DFT results

* CuO (space group Cmce, No. 64): rev-vdW-DF2 average volume per atom 10.3 Å^3/atom; vs lab value: CuO (C2/c): volume = 10.13 Å³/atom (diffraction)
* BaSrCuP2 (space group Cmc21): PBEsol+D3(BJ) density of states N(E) averaged over approximately EF ± 0.2 eV 0.606 states/eV per atom
* Ca2Se3 (space group P-1, No. 2): PET-OMAD-S (machine-learned potential) average volume per atom 25.5 Å^3/atom
* Mn2FeCo (space group Amm2, No. 38), (001) in-plane biaxial strain of -1%: r2SCAN meta-GGA density of states N(E) averaged over approximately EF ± 0.2 eV 1.239 states/eV per atom, elastic strain energy 3.825 meV per atom, mean in-plane stress σ∥ (positive = tensile) -6.005 GPa
* Pt5NiZn4 (space group P4/mmm): DFT (PBEsol) (remark: doubtful) spin polarisation near the Fermi level -39.23 %
* MnB2GeO6 (space group R-3), spins alternating (0001) planes: HISS largest single-site spin moment (m_max) 4.533 μB, total energy relative to the ferromagnetically initialized calculation -0.32 meV per Mn atom
* LaCdPTe (space group R-3m, No. 166): vdW-DF computed E_gap 0.35 eV
* AgSi2AsP2 (space group Cc, No. 9): HSE06 hybrid DFT computed lowest direct band-gap energy E_dir 1.150 eV
* Ta7Ni (space group Im-3m, No. 229): r2SCAN meta-GGA density of states N(E) averaged over approximately EF ± 0.2 eV 1.010 states/eV per atom
* Fe4Pd4Co5 (space group I4/m, No. 87): PET-OMat-S (machine-learned potential) (remark: without LO-TO splitting) maximum zone-center phonon frequency (no LO-TO splitting) 252 cm-1
* Cd3MnS3Se (space group Amm2): DFT (PBEsol) unit-cell edge length a 4.120 angstrom, b-axis lattice constant 8.223 angstrom, cell parameter along the c axis 11.61 angstrom, theoretical density 4.792 g/cm³, mean distance to the closest neighbouring atom 2.480 angstrom, distance from sulfur to the closest atom in its first coordination shell 2.406 angstrom
* CdAl2O4 (space group Imma, No. 74), at the lattice parameters of CdFe2O4: HSE06 hybrid DFT bulk elastic modulus 125 GPa
* TaIr3 (space group Pmmn, No. 59): OFR2 ΔEf -0.59 eV per atom
* Y3CoScS7 (space group P6_3, No. 173): DFT (PBEsol) average volume per atom 20.0 Å^3/atom
* Cd6S2SeTe3 (space group P3m1, No. 156), uniaxial [0001] strain of +1%: Stillinger-Weber (force field) elastic strain energy 0.698 meV per atom, uniaxial normal stress (compression negative) 0.757 GPa
* Sc2In2N3F3 (space group C2): PET-MAD-S 1.6+D3(BJ) (machine-learned potential) Voigt–Reuss–Hill shear modulus 51.65 GPa, Young's modulus E in the Hill approximation 135.3 GPa, Poisson's ratio νH in the Hill approximation 0.310, polycrystalline longitudinal sound velocity 6.028 km s⁻¹, vt (polycrystal) 3.163 km s⁻¹, elastic-constant Debye temperature TD 442.7 K
* Ti2NbSb (space group P4/mmm, No. 123): PET-OMat-S (machine-learned potential) average volume per atom 18.3 Å^3/atom
* orthorhombic SiS2 (space group Ibam), -1.5% biaxial strain in the (010) plane: HSE06+D3 onset of the high-absorption region (α ≥ 10/μm) 5.261 eV, optical reflectance for 589 nm light 11.70 %, index of refraction n for 589 nm light 2.039, extinction coefficient κ (λ = 589 nm) 0.000, index of refraction n for 193 nm light 2.893, extinction coefficient κ (λ = 193 nm) 0.372
* MnCoLiAu6 (space group Cm, No. 8): SevenNet-0 (machine-learned potential) bulk elastic modulus 119 GPa
* BaBiCuTe3 (space group Cmcm, No. 63): r2SCAN meta-GGA computed E_gap 0.96 eV
* MnRu2Ga (space group R-3m), -0.75% biaxial strain in the (10-10) plane: r2SCAN meta-GGA cell parameter along the c axis 10.22 angstrom, theoretical density 10.37 g/cm³, mean distance to the closest neighbouring atom 2.556 angstrom, distance from gallium to the closest atom in its first coordination shell 2.557 angstrom, maximum distance from Ga to its first-shell neighbors 2.587 angstrom, strain perpendicular to the (10-10) plane 0.479 %
* V2WAl (space group P4_2/mmc, No. 131): DFT (PBEsol) optical reflectance for 589 nm light 54.60 %, index of refraction n for 589 nm light 3.648, extinction coefficient κ (λ = 589 nm) 3.246, index of refraction n for 193 nm light 1.214, extinction coefficient κ (λ = 193 nm) 2.018
* C18H10I2O2S2 (space group P2_1/c, No. 14): rVV10 (remark: doubtful) directionally averaged hole effective mass (harmonic mean) 7.124 mₑ
* 2H-BaNiO3 (space group P6_3/mmc, No. 194), (11-20) in-plane biaxial strain of +1%: r2SCAN meta-GGA computed lowest direct band-gap energy E_dir 1.660 eV
* Rh5GaAs (space group P4/mmm, No. 123): HSE06 hybrid DFT density of states N(E) averaged over approximately EF ± 0.2 eV 0.415 states/eV per atom
* As2NbTe3 (space group P-3m1, No. 164): HSE06 hybrid DFT computed E_gap 0.00 eV
* CeAu2Sn2 (space group I4/mmm): DFT (PBEsol) ΔEf -0.44 eV per atom
* CaZnSeTe (space group R3m, No. 160): PET-MAD-S 1.6 (machine-learned potential) (remark: without LO-TO splitting) maximum zone-center phonon frequency (no LO-TO splitting) 244 cm-1
* ScNi2 (space group Fd-3m), +2% uniaxial strain along [001]: PET-OMAD-S (machine-learned potential) elastic strain energy 2.258 meV per atom, uniaxial normal stress (compression negative) 2.751 GPa
* Ir3PtCu2 (space group P4mm): SevenNet-l3i5 (machine-learned potential) bulk elastic modulus 176 GPa
* CH8N4O4Te (space group P-1, No. 2), (100) in-plane biaxial strain of +2%: rVV10 elastic strain energy 0.280 meV per atom, mean in-plane stress σ∥ (positive = tensile) 0.182 GPa
* MnFe5Ni6 (space group Cmmm, No. 65): r2SCAN meta-GGA average volume per atom 11.3 Å^3/atom